First-principles data

We ran HSE on Sr4Se3Te (Pmmm) and found that its theoretical band gap is 2.79 eV.

When a neutral Ba monovacancy (V(Ba)) (6-fold site) in 6H-Ba3SrTa2O9 (30-atom cell) is calculated with HSE, the theoretical largest Eg near the Fermi energy is 4.250 eV, the theoretical HOMO-LUMO energy gap ΔEHL is 0.000 eV and the largest single-site spin moment (m_max) is 0.375 μ_B.

We ran HSE on Ni-site Fe (Fe(Ni)) in tetragonal Ti2MnIr2NiAl2 (No. 115) (1 in 4) and found that its DOS near EF (about ±0.4 eV) is 0.182 states/eV per atom.

When a neutral Ca monovacancy (V(Ca)) (site 2 of 2) in tetragonal Ca4LaSe5 (No. 139) (30-atom cell) is calculated with r²SCAN, the average outward breathing displacement of the defect's nearest neighbours is 0.090 Å and the maximum change in position of a host atom is 0.186 Å.

When a neutral B interstitial in Ba2La4Sb3O2 (I4/mmm) (33-atom cell, from the pure elements) is calculated with GGA-PBEsol, the E_f is 1.80 eV.

When monoclinic CaRu2SO5 (No. 8) is calculated with SOGGA (remark: doubtful: it includes the strain energy of another functional's geometry), the mixing energy relative to CaRu2O6 and CaRu2S6 in the P-31m structure is 72.83 meV/atom.

Experimentally, bulk ZnCN2 (I-42d) has a band gap of 4.32 eV (indirect gap). We ran HSE on the (110) tetragonal ZnCN2 surface (No. 122) (9.3 Å film) and found that its theoretical band gap is 4.59 eV.

When a neutral C interstitial in Cs2LiCoC6N6 (Fm-3m) (32-atom cell) is calculated with HSE, the maximum change in position of a host atom is 0.419 Å.

We ran PET-OMat-S (machine-learned potential) on Ga substituting for Al (13-fold site) in Ti6Pt7Al16 (Fm-3m) (1 in 16) and found that its substitution energy E_sub is 0.58 eV.

When orthorhombic Nb2Tl5S4Br9 (No. 71) is calculated with rSCAN, the theoretical largest Eg near the Fermi energy is 1.986 eV and the theoretical HOMO-LUMO energy gap ΔEHL is 1.986 eV.

When monoclinic Y6Bi3TeSe2 (No. 12) is calculated with PET-OMat-S (machine-learned potential), the volume per atom is 28.7 Å³/atom.

When the (010) orthorhombic TaWMo2 surface (No. 44) (4.5 Å film) is calculated with HSE, the DOS near EF (about ±0.2 eV) is 0.947 states/eV per atom.

When the (100) monoclinic Au3Ag2In2 surface (No. 12) (9.2 Å film) is calculated with LDA (remark: doubtful: it includes the strain energy of another functional's geometry), the surface energy per unit area is 1.44 J/m².

We ran r²SCAN on hexagonal YTlSSe (No. 186) and found that its a is 4.085 Å and its c lattice constant is 15.32 Å.

When monoclinic BaMg3Ga2 (No. 12) is calculated with HSE03, the theoretical band gap is 0.00 eV.

When triclinic Nb2Se8ICl (No. 1) is calculated with r2SCAN+D3(BJ), the formation energy from the elements is -0.62 eV per atom.

When the (100) D023 ZrAl3 surface (No. 139) (10.0 Å film) is calculated with GGA-PBEsol, the surface energy per unit area is 1.86 J/m².

We ran WC on tetragonal NiPO4 (No. 109) and found that its net magnetic moment μ is 0.17 μB per atom.

When the (001) orthorhombic PbO2 surface (No. 62) (11.3 Å film) is calculated with LDA (remark: doubtful: it includes the strain energy of another functional's geometry), the surface energy per unit area is 1.69 J/m².

When monoclinic In6Al2N4As3P (No. 8) is calculated with r²SCAN, the average distance d_avg from As to the 4 nearest atoms is 2.591 Å and the average distance d_avg from P to the 4 nearest atoms is 2.507 Å.

When Ga-site Si (Si(Ga)) (4-fold site) in orthorhombic SrFeGa4 (No. 51) (1 in 16) is calculated with HSE03, the DOS near EF (about ±0.4 eV) is 0.310 states/eV per atom, the spin polarization ratio near the Fermi energy is -16.45 % and the largest single-site spin moment (m_max) is 2.575 μ_B.

When the (010) monoclinic Cs2BaSn2S4 surface (No. 12) (4.1 Å film) is calculated with HISS (remark: doubtful: it includes the strain energy of another functional's geometry), the surface energy per unit area is 0.19 J/m².

We ran GGA-PBEsol on the (001) orthorhombic Ti5MnPt6 surface (No. 71) (5.9 Å film) (remark: doubtful) and found that its WF is 4.51 eV.

When tetragonal SrMnSn (No. 129) is calculated with r2SCANh, the theoretical largest Eg near the Fermi energy is 0.448 eV, the theoretical HOMO-LUMO energy gap ΔEHL is 0.448 eV and the largest single-site spin moment (m_max) is 4.492 μ_B.

When Ag-site Zn (Zn(Ag)) (site 4 of 4) in monoclinic Ag4HgGe2S7 (No. 9) (1 in 8) is calculated with r²SCAN, the a is 17.85 Å, the unit cell dimension b is 6.885 Å, the c lattice constant is 10.34 Å, the average distance from the dopant site to its 4 nearest neighbors is 2.361 Å and the relative change in volume per atom is -0.127 %.

When the (110) monoclinic Pd5Ge surface (No. 12) (4.4 Å film) is calculated with r²SCAN, the nearest-neighbor distance averaged over all atoms is 2.457 Å, the z_max − z_min of the slab's atomic positions is 2.566 Å and the minimum atomic pair distance r_min is 2.417 Å.

We ran HSE on the (001) surface of CsZnBr3 (C2/m) (17.4 Å film) and found that its theoretical Eg (direct) is 5.192 eV.

When the (010) surface of CdSbO2Cl (P21/m) (8.0 Å film) is calculated with HISS+SOC, the conduction band minimum below the vacuum level is 2.94 eV.

When a neutral Cu monovacancy (V(Cu)) (site 2 of 2) in rhombohedral Ag3Cu4 (No. 146) (28-atom cell) is calculated with r²SCAN, the DOS near EF (about ±0.4 eV) is 0.277 states/eV per atom.

When tetragonal TaNiGa (No. 107) is calculated with GGA-PBEsol, the bulk elastic modulus is 196 GPa.

When O substituting for N (site 3 of 3) in Sc3In2AlN6 (P-3m1) (1 in 18) is calculated with LDA (remark: doubtful: it includes the strain energy of another functional's geometry), the substitution energy E_sub is -1.83 eV.

When trigonal Cd2Zn4S3Se3 (No. 156) is calculated with HSE, the theoretical largest Eg near the Fermi energy is 1.711 eV and the theoretical HOMO-LUMO energy gap ΔEHL is 1.711 eV.